| formula | symmetry | functional | lattice parameter along the a axis [Å] | b-axis lattice constant [Å] | c-axis length [Å] | crystal density [g cm⁻³] | mean nearest-neighbour distance [Å] | distance from copper to the closest atom in its first coordination shell [Å] | lab value |
|---|---|---|---|---|---|---|---|---|---|
| CsCu2Br3 | Cmcm | GGA-PBEsol | 10.38 | 12.67 | 5.226 | 4.829 | 2.616 | 2.397 | a = 9.871, b = 12.348, c = 5.813 Å (diffraction, on the paper's own axes) |